At the PBEsol level, the indium gallium aluminum antimonide InGa2AlSb4 in C2/m shows a D(E) averaged from about 0.2 eV below to about 0.2 eV above E_F of 0.524 states/eV per atom.

According to PET-OMAD-S (machine-learned potential), intermetallic PtAgCuAl3 in Pmm2 has a bulk modulus B of 108 GPa.

At the PET-OMat-S (machine-learned potential) level, intermetallic ZnAu2Al in P63/mmc shows a V/N of 17.6 Å3/atom.

According to DD-r²SCANH, ceria (CeO2) in Fm-3m (+2% (001) biaxial strain) has a calculated lowest direct band-gap energy E_dir of 3.214 eV. Measurements on unstrained CeO2 (cubic fluorite, Fm-3m) find a smallest direct gap of 3.27 eV (powder, UV-vis absorption).